Simulation summary

Calculations on Ca$_{2}$S$_{3}$O$_{3}$ in C2 with BEEF-vdW yield a volume of 18 Å³/atom.
Calculations on copper palladium phosphide (CuPdP) in F$\bar{4}$3m with vdW-DF-cx yield a volume of 15 Å³/atom.
With r²SCAN0+SOC, we obtain for magnesium lead tin telluride (MgPbSn$_{2}$Te$_{4}$) in P2/m a volume of 31 Å³/atom.
Calculations on YAuLi in Cm with PET-MAD-S 1.6 (machine-learned potential) yield a volume of 21 Å³/atom.
Calculations on Al$_{6}$PAs$_{5}$ in C222 (biaxially strained by +0.75% in the (001) plane) with PET-MAD-S 1.6 (machine-learned potential) yield a volume of 23 Å³/atom.
Calculations on strontium mercury silicide (SrHgSi) in P6$_{3}$/mmc (+2.4% strain applied along the [0001] axis) with PET-MAD-S 1.6 (machine-learned potential) yield a volume of 26 Å³/atom.
With DFT (PBEsol), we obtain for hafnium titanium molybdenum silicide (HfTiMo$_{2}$Si$_{4}$) in Pm a volume of 15 Å³/atom.
Calculations on gold copper tin antimonide (Au$_{2}$Cu$_{2}$SnSb) in I4mm (biaxially strained by -1% in the (001) plane) with r2SCAN meta-GGA yield a volume of 18 Å³/atom.
Calculations on ZrAl2 in P6/mmm with r2SCAN meta-GGA yield a volume of 18 Å³/atom.
Calculations on CsSnBr$_{3}$ (cesium tin bromide) in R$\bar{3}$c with r2SCAN meta-GGA yield a volume of 39 Å³/atom.
With optB88-vdW, we obtain for intermetallic RhPtAl$_{2}$ in Pmmm a volume of 14 Å³/atom.
With DFT (PBEsol), we obtain for AlZr3 in P63/mmc a volume of 20 Å³/atom. As measured, AlZr3 (Pm-3m) has a volume of 21.18 Å³/atom (diffraction).
With HSE06 hybrid DFT, we obtain for yttrium silver gold telluride (Y$_{2}$AgAuTe) in P$\bar{6}$m2 (external pressure of 1.5 GPa) a volume of 26 Å³/atom.
With PET-OMat-S (machine-learned potential), we obtain for Sn$_{2}$Ge$_{3}$Se$_{2}$S$_{3}$ in Cm a volume of 24 Å³/atom.
Calculations on niobium titanium indium boride (NbTi$_{2}$InB) in P4/mmm with PET-OMat-S (machine-learned potential) yield a volume of 17 Å³/atom.
Calculations on cubic zinc telluride (external pressure of 4 GPa) with WC yield a volume of 26 Å³/atom. When ZnTe (F-43m) at ambient pressure is measured, the volume is 28.22 Å³/atom (diffraction).
With r2SCAN meta-GGA, we obtain for potassium lithium bismuth sulfide (KLi$_{2}$BiS$_{4}$) in I$\bar{4}$2m a volume of 25 Å³/atom.
With DFT (PBEsol), we obtain for KYIn$_{2}$I$_{5}$Cl in P1 a volume of 42 Å³/atom.
Calculations on yttrium zirconium tantalum arsenide (Y$_{2}$ZrTaAs$_{2}$) in Immm with HSE12 yield a volume of 21 Å³/atom.
Calculations on intermetallic Sc$_{3}$Ni$_{2}$Zn in P4/mmm (biaxially strained by -2.4% in the (100) plane) with r²SCAN-L yield a volume of 16 Å³/atom.
Calculations on Cd$_{4}$TeS$_{3}$ in P$\bar{4}$3m with r2SCAN meta-GGA yield a volume of 28 Å³/atom.
Calculations on LaAsS$_{2}$ in Cm with DFT (PBEsol) yield a volume of 29 Å³/atom.
Calculations on Ga$_{3}$BAs$_{4}$ in P$\bar{4}$m2 with r2SCAN meta-GGA yield a volume of 20 Å³/atom.
Calculations on ZB indium phosphide with DFT (PBEsol) yield a volume of 25 Å³/atom. Measurements on it find a volume of 25.27 Å³/atom (diffraction).
With DFT (PBEsol), we obtain for GaAl$_{2}$P$_{2}$Sb in I$\bar{4}$m2 a volume of 23 Å³/atom.
With r²SCAN+rVV10, we obtain for Sr$_{2}$Fe$_{2}$OS$_{2}$H$_{2}$ in I4/mmm a volume of 16 Å³/atom.
With r²SCAN+SOC, we obtain for AlB$_{3}$P$_{2}$Sb$_{2}$ in Cmm2 a volume of 17 Å³/atom.
Calculations on rubidium beryllium phosphide (RbBeP) in P$\bar{6}$m2 with r2SCAN meta-GGA yield a volume of 22 Å³/atom.
Calculations on titanium molybdenum sulfide (TiMoS$_{4}$) in R3m (-2.4% strain applied along the [1$\bar{1}$00] axis) with rVV10 yield a volume of 19 Å³/atom.
With PBEsol0+SOC, we obtain for Mg2STe in P3m1 a volume of 27 Å³/atom.
With r2SCAN meta-GGA, we obtain for W$_{3}$VSi$_{2}$C$_{6}$ in P3m1 (external pressure of 2.5 GPa) a volume of 12 Å³/atom.
Calculations on ZrSn2S4Se2 in P3m1 (-1.5% uniaxial strain along [11-20]) with MACE-MPA-0+D3(BJ) (machine-learned potential) yield a volume of 23 Å³/atom.